With HSE12, we obtain for HfTiSn$_2$S$_8$ [P3m1, trigonal] a calculated E$_g$ (direct) of 1.773 eV.
Calculations on NdNi4Si [Cmmm] with DFT-PBEsol yield a density of states within about 0.2 eV of the Fermi energy of 1.179 states/eV per atom, an electron spin polarization in an energy window around E$_F$ of 50.98 % and a highest spin moment of any atom of 2.880 μ_B.
Calculations on Mg3Cd2ZnSe6 [P-4m2] with PET-MAD-S 1.6 (machine-learned potential) yield an E$_{form}$ of -1.13 eV/atom.
Calculations on C17H15NO4 [P1] (+1% biaxial strain in the (001) plane) with DFT (LDA) yield a calculated E$_g$ (direct) of 2.216 eV.
Calculations on Ti2FeCo [P4/mmm] with SevenNet-l3i5 (machine-learned potential) yield a compression modulus of 183 GPa.
With DFT-PBEsol, we obtain for Ag$_2$NiGeSe$_4$ [Pmn2$_1$, orthorhombic] a density of states within about 0.4 eV of the Fermi energy of 0.633 states/eV per atom.
With PET-OMat-S (machine-learned potential), we obtain for Pt$_3$AgCu$_4$In$_4$ [P3m1, trigonal] an E$_{form}$ of -0.12 eV/atom.
With DFT-r2SCAN, we obtain for In$_3$Ga$_2$NSb$_4$ [Imm2, orthorhombic] a density of states within about 0.2 eV of the Fermi energy of 0.135 states/eV per atom.
Calculations on divanadium carbide (V$_2$C) [P$\bar{3}$m1, trigonal] with SevenNet-l3i5 (machine-learned potential) yield a volume of 11.0 Å3/atom. Experiment gives V2C (Pbcn) a volume of 10.99 Å³/atom (diffraction).
Calculations on TiNb$_2$Mo$_9$ [Immm, orthorhombic] with DFT-PBEsol yield a lowest optical-branch frequency at the BZ center (negative for an imaginary mode) of 165.8 1/cm.
With PET-OMat-S (machine-learned potential), we obtain for TiCo$_5$As [P4/mmm, tetragonal] a lowest optical-branch frequency at the BZ center (negative for an imaginary mode) of 120.1 1/cm.
Calculations on V$_2$Mn$_3$CoSi$_2$ [R3m, rhombohedral] with DFT-PBEsol yield a lowest optical-branch frequency at the BZ center (negative for an imaginary mode) of 191.0 1/cm.